First-principles data

* tetragonal YPdZnGe2 (I-4m2): HSE06 theoretical band gap Eg 0.00 eV
* Ag4Au2TaNbSe3S5 (Pm): mTASK theoretical band gap Eg 1.95 eV
* hexagonal TaRh2 (P6_3/mmc): r2SCAN theoretical band gap Eg 0.00 eV
* monoclinic ScLa2 (C2/c): LDA theoretical band gap Eg 0.00 eV
* Sn3As2SeS5 (P1), +1% biaxial strain in the (010) plane, other dimensions held: LDA theoretical band gap Eg 0.00 eV
* Ta2Co (I4/mcm), +2% biaxial strain in the (110) plane: MS0 theoretical band gap Eg 0.00 eV [experiment: unstrained Ta2Co (C16, I4/mcm): band gap = 0 eV (a metal, no gap)]
* monoclinic InAl2P2Bi (Cm): MS-B86bl theoretical band gap Eg 0.70 eV
* tetragonal Li2ZnSiSe4 (I-4): PBEsol theoretical band gap Eg 2.64 eV
* rhombohedral Al4N2PAs (R3m): HSE06 theoretical band gap Eg 0.00 eV
* monoclinic LuYO4 (Cm): HSE06 theoretical band gap Eg 5.86 eV
* rhombohedral ordered GeS0.25Se0.75 (R-3m): rev-vdW-DF2 theoretical band gap Eg 0.00 eV [experiment: GeS0.25Se0.75 (alloy, Pnma): band gap = 1.27 eV (nanostructure, diffuse reflectance)]
* cubic LiTaIrAl (F-43m), +3% (001) biaxial strain: r2SCANh theoretical band gap Eg 0.92 eV
* monoclinic NaPbH (P2_1/m): AM05 theoretical band gap Eg 0.00 eV
* orthorhombic VCr3B2 (Fmm2), under uniaxial strain of +1.6% in the [001] direction, other dimensions fixed: r2SCAN+rVV10 theoretical band gap Eg 0.00 eV
* trigonal PbZn3S3Te (P3m1): r2SCAN0 theoretical band gap Eg 1.64 eV
* hexagonal MgAg3B (P6_3/mmc), lattice fixed to that of MgRh3B: optB86b-vdW theoretical band gap Eg 0.00 eV